Computed values

1. monoclinic Y6SnGe2Se3 (C2/m): r2SCAN+rVV10 plasma frequency 2.06 eV, rms Fermi velocity 5.07 ×10⁵ m/s, resistivity times mean free path 61.9 ×10⁻¹⁶ Ω m², lowest plasma frequency 1.92 eV, highest plasma frequency 2.29 eV, resistivity times mean free path along best axis 53.4 ×10⁻¹⁶ Ω m²
2. BaGd2CuO5 (Pnma): r2SCAN meta-GGA bulk over shear modulus 1.94, longitudinal sound speed 5.25 km/s, transverse sound speed 2.90 km/s, mean sound speed 3.23 km/s, Debye temperature 398 K, minimum lattice thermal conductivity 1.1 W/(m K)
3. hexagonal titanium monotelluride (P-6m2): r2SCAN meta-GGA states at the Fermi level 0.25 per eV per atom
4. hexagonal FrKPo2 (P-6m2): r2SCAN+rVV10 electron density of states mass 0.38 m_e, effective density of conduction states at 300 K 5.9e+18 per cm³, distance to the next conduction band 2.52 eV, hole mass 1.6 m_e, hole density of states mass 4.9 m_e, effective density of valence states at 300 K 2.7e+20 per cm³
5. triclinic AgBi2F12 (P-1): r2SCAN+rVV10 shifted to the HSE06 gap onset of direct absorption at 1 per μm 2.93 eV, calculated onset above band gap 0.07 eV, onset of direct absorption at 10 per μm 3.18 eV, direct absorption at 589 nm 0.00 per μm, efficiency of an ideal solar cell 0.5 μm thick by direct absorption 3.1 %
6. SrLaAgSe3 (P21/m): r2SCAN+rVV10 formation energy -1.78 eV/atom
7. Sc2Rh (Fd-3m): r2SCAN meta-GGA unscreened plasma energy of free electrons 1.49 eV, lowest plasmon 10.45 eV, sunlight absorbed by an opaque piece 43 %, daylight through a 10 nm film 18 %, mean interband ε2 from 800 to 2500 nm 43
8. tetragonal Pd6ZnSi (I4/mmm): r2SCAN meta-GGA formation energy -0.40 eV/atom
9. tetragonal La2Cu3AuAl4 (P-4m2): r2SCAN meta-GGA permittivity at 633 nm (ε1) -2.0, permittivity at 633 nm (ε2) 13
10. monoclinic Cs2PuI4Br2 (C2/m): HSE06 hybrid DFT calculated band gap 1.51 eV
11. triclinic C14H28Eu2N4O24 (P-1): HSE06 hybrid DFT calculated band gap 3.21 eV
12. monoclinic Sr2UP3 (C2/m): r2SCAN+rVV10 energy above hull 0.0 meV/atom, cohesive energy 4.74 eV/atom, density 5.30 g/cm³, formation energy with spin-orbit coupling -1.331 eV/atom
13. CaPd5Bi2 (Immm): r2SCAN meta-GGA permittivity at 633 nm (ε1) -4.5, permittivity at 633 nm (ε2) 17
14. Ca3Ir2As3 (Cmcm): r2SCAN meta-GGA mean Bader charge (Ca) 1.39 e, mean Bader charge (Ir) -1.08 e, mean Bader charge (As) -0.67 e
15. monoclinic AgPb(SeO3)2 (C2/c): r2SCAN meta-GGA energy above hull 58 meV/atom, cohesive energy 3.59 eV/atom, density 5.77 g/cm³, formation energy with spin-orbit coupling -0.778 eV/atom
16. hexagonal Ba3Sr3AgIn2 (P-62m): r2SCAN meta-GGA quadrupole coupling size (Sr) 49.0 MHz, highest NQR line (Sr) 8.14 MHz, field gradient Vzz (Ag) 14.0 ×10²¹ V/m², field gradient's asymmetry (Ag) 0.00, field gradient Vzz (In) 15.5 ×10²¹ V/m², field gradient's asymmetry (In) 0.00
17. monoclinic Hf2Ti2N3 (C2/m): r2SCAN meta-GGA mean interband ε2 from 800 to 2500 nm 33
18. monoclinic SrGaSbO5 (C2/c): r2SCAN meta-GGA nearest neighbours (Ga–O) 1.84 Å, nearest neighbours (Sb–O) 1.95 Å, nearest neighbours (Sr–O) 2.45 Å
19. monoclinic RbPCl4 (C2/m): r2SCAN+rVV10 electron mass (along b) 0.93 m_e, electron mass (at 9° from the normal to the ab plane) 2.1 m_e, electron mass (at 9° from a) 9.5 m_e
20. orthorhombic YGaAl2 (Cmcm): r2SCAN meta-GGA plasma frequency 4.45 eV, rms Fermi velocity 5.12 ×10⁵ m/s, resistivity times mean free path 13.7 ×10⁻¹⁶ Ω m², lowest plasma frequency 4.04 eV, highest plasma frequency 4.75 eV, resistivity times mean free path along best axis 12.2 ×10⁻¹⁶ Ω m²
21. hexagonal MgZnIn (P6_3/mmc): r2SCAN meta-GGA interband ε2 (0.5 eV) 173, interband ε2 (0.75 eV) 118, interband ε2 (1 eV) 72, interband ε2 (1.25 eV) 61, interband ε2 (1.5 eV) 39, interband ε2 (2 eV) 19
22. V7Fe (I4/mmm): r2SCAN meta-GGA plasma frequency 4.68 eV, rms Fermi velocity 3.21 ×10⁵ m/s, resistivity times mean free path 7.51 ×10⁻¹⁶ Ω m², lowest plasma frequency 3.27 eV, highest plasma frequency 5.24 eV, resistivity times mean free path along best axis 5.95 ×10⁻¹⁶ Ω m²
23. cubic K2LiGdCl6 (Fm-3m): r2SCAN+rVV10 calculated least direct gap 4.32 eV
24. monoclinic cesium plutonyl chloride (C2/m): r2SCAN+U volume 30.0 Å³/atom; vs observed: volume 29.50 Å³/atom (141 K, diffraction)